DFT results

* CsNiIrCl6 (P312): PBEsol net spin moment 0.22 μB/atom
* Au3Cu (Pm-3m), +1% biaxial strain in the (111) plane: r2SCAN (remark: doubtful) density of states within about 0.2 eV of the Fermi energy 0.307 states/eV per atom, Fermi velocity averaged over the Fermi surface 9.180 10⁵ m/s, elastic strain energy 1.323 meV/atom
* Hf-Ru-Ga compound HfRuGa2 (Cmcm): r2SCAN ΔH_f -0.48 eV atom⁻¹
* Ru3Ni (P4/mmm): LDA polycrystalline shear wave velocity 3.786 km/s, Debye characteristic temperature from elastic data 541.9 K
* Ru2BaAsP (I4mm): BLYP density of states within about 0.2 eV of the Fermi energy 0.355 states/eV per atom
* cesium neptunium silver sulfide (CsNpAgS3) (Cmcm), biaxial ε_∥ = +1.2%, (001) plane: PBEsol lattice constant a 4.100 Å, unit-cell parameter b 15.27 Å, length of lattice vector c 10.22 Å, crystal density 5.954 g cm⁻³, average nearest-neighbor distance ⟨d_NN⟩ 2.673 Å, minimum distance from Ag to its nearest neighbors 2.442 Å; vs experiment: CsNpAgS3 (Cmcm): a = 4.077 Å (single crystal, 100 K, single-crystal X-ray diffraction, on the paper's own axes)
* W5Se8Te2 (P3m1): HSE06 computed energy band gap 0.00 eV
* Hg3Zn3Se4Te2 (P3m1), +2% biaxial strain in the (0001) plane: SOGGA elastic strain energy 5.661 meV/atom, ⟨σ_∥⟩ (tension positive) 1.719 GPa